Formula  Symmetry  Case  Functional  Volume [Å³ per atom]  experiment
Rh  Fm-3m  at 15 GPa  PET-MAD-S 1.6 (machine-learned potential)  13  Rh (Fm-3m) at ambient pressure: volume 13.75 Å³/atom (diffraction)
RhCu  P-6m2  -  DFT-LDA  12  -
NiAs-type platinum monobismuthide  P63/mmc  -  GGA-PBE  24  volume 22.13 Å³/atom (diffraction)
hexagonal intermetallic AlSn  P-6m2  -  GGA-PBE  25  -
cubic perovskite lead metastannate  -  -  GGA-PBE  14  PbSnO3 (Fd-3m): volume 15.39 Å³/atom (diffraction)
TiMo4  R-3m  at 6 GPa  PET-OMat-S (machine-learned potential)  16  -
orthorhombic ordered InSe0.125S0.125Te0.75  Cmm2  +3% strain applied along the [010] axis  PET-OMat-S (machine-learned potential)  33  -
tetragonal vanadium tungsten oxide (VWO4)  I-4m2  -  rev-vdW-DF2  10  -
In8TeSSe6  Cm  -  PET-MAD-S 1.6+D3(BJ) (machine-learned potential)  30  -
Cu4GeSiSb4  Amm2  -  GGA-PBEsol  20  -
trigonal ordered Ta0.5Nb0.5N  P3m1  under 5 GPa pressure  PET-OMat-S (machine-learned potential)  13  -
cubic strontium tin oxide  Pm-3m  -  SCAN  13  SrSnO3 (Pnma): volume 13.07 Å³/atom (diffraction)
trigonal cobalt nickel arsenide (CoNiAs2)  P-3m1  -0.8% strain applied along the [11-20] axis  GGA-PBE  14  -
tetragonal ruthenium hafnium tantalum silicide (Ru4HfTaSi4)  P4/mmm  -  PET-OMat-S (machine-learned potential)  15  -
trigonal ordered W0.5Mo0.5Se2  P-3m1  (0001) plane strained biaxially by +1%  GFN1-xTB (tight binding)  20  -
hexagonal ordered ZrTa0.5Nb0.5N2  P-6m2  -  GGA-PBE  11  -
orthorhombic ordered Zr0.75Ti0.25N  Pmmm  (010) plane strained biaxially by +1.6%  PET-OMAD-S (machine-learned potential)  12  -
tetragonal Rb5PCl2  P4/mmm  -  PBE+D3(BJ)  45  -
Zr5Fe4As4  R3m  -  GGA-PBE  17  -
cubic Na6AsPO8  P23  -  PET-OMat-S (machine-learned potential)  14  -
cubic ordered Ba0.5Sr0.5TiO3  Fm-3m  -  GGA-PBEsol  12  -
BaSrIn2O5  Cc  -  SevenNet-0 (machine-learned potential)  17  -
S  Pbam  +1% uniaxial strain along [001]  DFT-LDA  19  unstrained S (Fddd): volume 25.78 Å³/atom (diffraction)
trigonal potassium palladium carbide (K2PdC2)  P-3m1  -  GGA-PBEsol  23  -
orthorhombic TiNbGe2Si2  F222  -1% strain applied along the [010] axis  GGA-PBE  15  -
monoclinic gold copper indium oxide (AuCuIn2O4)  C2/m  -  MACE-MPA-0+D3(BJ) (machine-learned potential)  15  -
orthorhombic titanium vanadium oxide (Ti3VO8)  C222  -3% strain applied along the [100] axis  PET-OMat-S (machine-learned potential)  12  -
4H-ZnS  P63mc  -0.75% biaxial strain in the (0001) plane  PBE+D3(BJ)  20  unstrained ZnS (4-layer polytype, P63mc): volume 19.81 Å³/atom (diffraction)
Ta2NbN3  Cm  +1% biaxial strain in the (001) plane  SevenNet-0 (machine-learned potential)  11  -
Mg2GeTiO6  P4/mmm  -  MACE-MPA-0 (machine-learned potential)  11  -
monoclinic Se (elemental selenium)  C2/m  -  PBE+D4  22  Se (P21/c): volume 29.25 Å³/atom (150 K, diffraction)
cubic LaFeO3 (lanthanum iron oxide)  Pm-3m  -  GGA-PBEsol  11  LaFeO3 (Pnma): volume 12.10 Å³/atom (50 K, diffraction)